First-principles data

GGA-PBE gives a substitutional Pb impurity at the Al site (Pb(Al)) in V₂AlC MAX phase in P6₃/mmc, #194 (1 in 8) a D(E) averaged from about 0.4 eV below to about 0.4 eV above EF of 0.613 states/eV per atom.
r²SCAN predicts that the (110) surface of TiNbRu2 in P4/mmm (4.3 Å film) has an electron work function of 4.33 eV.
GGA-PBE predicts that the (110) facet of β-brass (CuZn) (18.8 Å film) has a D(E) averaged from about 0.2 eV below to about 0.2 eV above EF of 0.279 states/eV per atom.
GGA-PBEsol gives the (11-20) surface of RuCo3Ni2 in P3m1 (6.3 Å film) a magnetic moment per atom of 1.12 μ_B/atom.
Measurements on undoped WO3 (phase not stated) find a band gap of 2.8 eV (orthorhombic). GGA-PBE predicts that a substitutional N impurity at the O site (N(O)) (next to 1 W) in tetragonal WO₃ in P4̄2₁m, #113 (4.17% N) (remark: doubtful: the cells may differ in a second way, such as a distortion that only some of them made, so their differences needn't come from the stated change) has a calculated maximum gap around the Fermi energy of 0.894 eV and a calculated energy gap between occupied and unoccupied states of 0.000 eV.
EAM (force field) predicts that tetragonal Fe₂Co₃Al in P4/mmm, #123 has a volume of 11.9 Å3/atom.
PBE+D3(BJ) gives a neutral missing W atom (v(W)) in trigonal TaWS₄ in P3̄m1, #164 (36-atom cell) an average outward relaxation of the first-neighbor shell around the defect of 0.024 angstrom and a maximum host-atom displacement of 0.314 angstrom.
GGA-PBE predicts that a substitutional Ge impurity at the As site (Ge(As)) in cubic V₆SiAs in Pm3̄, #200 (1 in 4) has a substitutional energy of 0.52 eV.
As measured, bulk Bi2Se2Te (alloy, R-3m) has a band gap of 0.25 eV (ARPES at 10-80 K). HSE06@PBE gives a 2D sheet of skippenite (Bi₂Se₂Te) in R3̄m, #166 (2 layers) a calculated lowest direct bandgap of 1.159 eV.
GGA-PBE gives a substitutional Zr impurity at the Hf site (Zr(Hf)) (site 2 of 2) in monoclinic Hf₂GeSiO₈ in C2, #5 (1 in 4) a lattice parameter along the a axis of 6.832 angstrom, a unit-cell edge length b of 10.61 angstrom, a lattice constant c of 4.831 angstrom, an average nearest-neighbor distance at the 8-coordinate dopant site of 2.228 angstrom and a relative change in mean atomic volume of 0.287 %.
r²SCAN predicts that the neutral Si self-interstitial (Siᵢ) in tetragonal BaSc₄Si₃ in P4/mmm, #123 (32-atom cell, from the pure elements) has an energy of formation of -1.13 eV.
PET-OMAD-S+D3(BJ) (machine-learned potential) gives the (112̄0) facet of rhombohedral Cd₅SSe₂Te₂ in R3m, #160 (4.5 Å film) a γ_surf of 0.45 J/m².
GGA-PBEsol gives hexagonal LiY₃S₃Se₂ in P6̄2m, #189 an electron band mass of 0.55 m_e.
optB88-vdW gives the (11-20) surface of Li4AuCuSb2 in R3m (11.3 Å film) an electron affinity χ of 3.60 eV.
LDA predicts that the (100) surface of KNa2AsO4 in I-42m (11.5 Å film) has a valence band maximum below the vacuum level of 6.27 eV.
LDA gives the (112̄0) facet of trigonal CdHgSTe in P3m1, #156 (8.7 Å film) an electron affinity χ of 4.58 eV.
PBE+D3(BJ) predicts that the (010) facet of monoclinic AuCuIn₂O₄ in C2/m, #12 (5.0 Å film) (remark: doubtful: it includes the strain energy of another functional's geometry) has a γ_surf of 1.13 J/m².
r²SCAN+D3(BJ) predicts that rhombohedral Sb₂Se₂Te in R3̄m, #166 has a calculated maximum gap around the Fermi energy of 0.317 eV and a calculated energy gap between occupied and unoccupied states of 0.317 eV.
GGA-PBEsol predicts that the (100) facet of monoclinic WMoSi₄ in C2/m, #12 (15.7 Å film) has a D(E) averaged from about 0.2 eV below to about 0.2 eV above EF of 0.315 states/eV per atom.
LDA predicts that trigonal Al₂TeSe in P3m1, #156 has a calculated maximum gap around the Fermi energy of 0.927 eV and a calculated energy gap between occupied and unoccupied states of 0.927 eV.
PBE+D3(BJ) gives trigonal Li₂F in P3̄m1, #164 a D(E) averaged from about 0.4 eV below to about 0.4 eV above EF of 0.129 states/eV per atom.
MACE-MPA-0 (machine-learned potential) predicts that the (001) facet of orthorhombic Ta₂TiC₃ in Immm, #71 (4.7 Å film) has a γ_surf of 3.31 J/m².
HSEsol predicts that a substitutional I impurity at the Br site (I(Br)) in rhombohedral Li₅Cl₃Br₂ in R3̄m, #166 (1 in 8) has a calculated maximum gap around the Fermi energy of 5.749 eV and a calculated energy gap between occupied and unoccupied states of 5.749 eV.
LDA+U gives the (112̄0) facet of trigonal NiP₂O₆ in P3̄1m, #162 (9.0 Å film) (remark: not the ground state; doubtful: it includes the strain energy of another functional's geometry) a γ_surf of 2.09 J/m².